SrCdO2 (P4/mmm) by SevenNet-l3i5 (machine-learned potential) => volume 16 Å³ per atom
HfV2WN4 (Pmm2) by WC => density of states within about 0.2 eV of the Fermi level 0.380 states/eV per atom
ordered Ba0.25Sr0.75Te (Cmmm) by HSE06 => computed band gap 2.4 eV
VGaF6 (R-3), in the unit cell of NiGaF6 by r²SCAN (remark: without LO-TO splitting) => top optical phonon 655 cm⁻¹
Rb2Cd2SnTe4 (C2/m) by HSE06 => computed smallest direct gap 1.762 eV
NbFeP (F-43m) by HSE06 => computed band gap 1.3 eV
Mg2HfZr7Zn2 (I4mm) by MS1 => volume 22 Å³ per atom
ordered In0.5Ga0.5 (P4/mmm) by LDA => energy of formation 0.0 eV per atom
ordered Ba0.25Sr0.75AgIn (Pm) by HSE06 => computed band gap 0.0 eV
ordered AuAlSe0.5S1.5 (C2) by r²SCAN => volume 22 Å³ per atom
ScLuTe3 (Cmc21) by r2SCAN+D3(BJ) => energy of formation -1.5 eV per atom
W2B (I4/mcm), (110)-plane biaxial strain: -1.5% by PBEsol => volume 12 Å³ per atom [experimental value: unstrained W2B (I4/mcm): volume = 12.26 Å³/atom (diffraction)]
CsKLi2Te2 (P-3m1) by PET-OMAD-S (machine-learned potential) => lowest optical phonon at the zone centre (negative if imaginary) 45.57 cm⁻¹
TaMo5 (Cmmm) by r²SCAN => density of states within about 0.2 eV of the Fermi level 0.478 states/eV per atom
YTeF (P63mc) by PET-MAD-S 1.6 (machine-learned potential) => volume 24 Å³ per atom
Al3Ga2NPAs3 (Cm) by PBEsol => hole mass (harmonic mean over directions) 0.398 m_e, highest zone-centre vibration of the computed cell 643.6 cm⁻¹, energy of mixing from Ga5NPAs3 and Al5NPAs3 in the Cm structure 45.41 meV/atom
Sc3AuGa2AlGe2 (Amm2) by PET-OMAD-S (machine-learned potential) => volume 18 Å³ per atom
TaVSi4 (Cm) by rev-vdW-DF2 (remark: doubtful: it includes the strain energy of another functional's geometry) => energy of formation -0.1 eV per atom
Mn3PtAs (P-4m2) by TM (remark: doubtful: the cell isn't fully relaxed) => net moment 0.0 μB per atom
Hg3Zn4S7 (I-4m2) by PET-OMAD-S (machine-learned potential) => bulk modulus 68 GPa
ordered Zn0.2Cd0.8S0.2Se0.8 (Imm2) by PBEsol => volume 26 Å³ per atom
Li2BeZnSb2 (P-4m2) by PBEsol (remark: doubtful) => mean electron mass 0.30 electron masses
C2MgN2S2 (P21/c) by r2SCAN+D3(BJ) => mean electron mass 1.18 electron masses
IrRhZnAl (F-43m), -2.4% biaxial strain in the (110) plane by LDA => lowest optical phonon at the zone centre (negative if imaginary) 180.5 cm⁻¹
LiTiRuSb (F-43m) by optPBE-vdW => volume 16 Å³ per atom
TiAuIn2 (P4/mmm) by r²SCAN => energy of formation -0.3 eV per atom
ordered Mg0.25Cd0.5Zn0.25O (R3m), [0001], [11-20] shear strain component = +3.6% by PBEsol (remark: without LO-TO splitting) => top optical phonon 588 cm⁻¹
K2PbSnCl6 (R3) by PBEsol => energy of formation -1.5 eV per atom
AgNO3 (R-3c), [0001], [11-20] shear strain component = +4.5% by HSE06 => computed smallest direct gap 3.436 eV
ordered InGaS2.5Se0.5 (C2), uniaxially strained by -4.5% along [100], zero transverse strain by MACE-MPA-0 (machine-learned potential) => energy relative to the unstrained cell 17.07 meV/atom, uniaxial stress, positive in tension -6.014 GPa
KTlI2 (R3m) by PBEsol => elastic Debye temperature 103.9 K
FeRh2In (P4/mmm) by MACE-MPA-0 (machine-learned potential) => shear modulus (Hill average) 64.10 GPa, Young's modulus (Hill average) 171.2 GPa, elastic constant C11 248.2 GPa, elastic constant C12 117.0 GPa, elastic constant C13 154.5 GPa, elastic constant C33 207.9 GPa